Simulation summary

Q: What does r²SCAN give for MnSi (P4/mmm)?
A: The mean atomic volume is 11 Å3/atom.
Experiment gives MnSi (P213) a volume of 11.84 Å³/atom (diffraction).

Q: What does r²SCAN give for Co₂Al₂Ge(011̄1) surface (P3̄m1) (nonmagnetic calculation)?
A: The vacuum work function is 4.5 eV.

Q: What does r2SCAN+rVV10 give for CdAl₂GeAs₄ (I4̄)?
A: The magnetic moment is 0.0 Bohr magnetons per atom.

Task: estimate the r²SCAN result for the (001) surface of YAlC (Cmcm) (slab: large).
Answer: meta-GGA (r2SCAN) adsorption energy for *H -0.87 eV

Task: estimate the HSE06 result for delafossite AgScO₂ (R3̄m).
Answer: mean atomic volume 14 Å3/atom

Q: What does r2SCAN+U give for CrTaMo2O10 (P4/n)?
A: The modulus of elasticity in shear is 60 GPa and the tensile modulus is 132 GPa.

Task: estimate the r2SCAN+DMFT at 600 K result for Pt15MoS16 (I-4) (double counting: following, kelvin: 600).
Answer: magnetic-ion share of the DMFT DOS at the gap edge where that share is smaller (0 if gapless or if a wide band sets the gap) 0.00 %

Task: estimate the DD-r2SCANH with spin-orbit coupling result for Li4Mg2SiTe2 (P-3m1).
Answer: energy by which the lowest direct gap exceeds the band gap with the DD-r2SCANH functional 1.14 eV

Q: What does r²SCAN give for RuIr₂Zn₉ (P6₃/mmc)?
A: The modulus of elasticity in shear is 55 GPa and the tensile modulus is 147 GPa.

Task: estimate the r²SCAN result for CdB₂O₄ (P6₃).
Answer: E_form -2.3 eV atom⁻¹

Q: What does r²SCAN give for MgNi₇Ti₄O₁₆(101̄1) surface (R3̄m)?
A: The γ_surf is 1.7 J m⁻².

Task: estimate the r²SCAN result for La₆TcO₁₂ (R3̄) (remark: the magnetic order is undecided).
Answer: magnetic moment 0.1 Bohr magnetons per atom

Task: estimate the r²SCAN result for KSrIrTaO₆ (F4̄3m).
Answer: E_form -2.4 eV atom⁻¹

Task: estimate the HSE06 result for Ba₄LaBiSe₄ (I4/m).
Answer: theoretical band gap 1.2 eV

Task: estimate the r²SCAN result for BaRuO4 (Pnma).
Answer: E_form -1.8 eV atom⁻¹

Q: What does r2SCAN+U+rVV10 give for PbBiMn₂AlO₈(010) surface (Cm)?
A: The γ_surf is 1.4 J m⁻².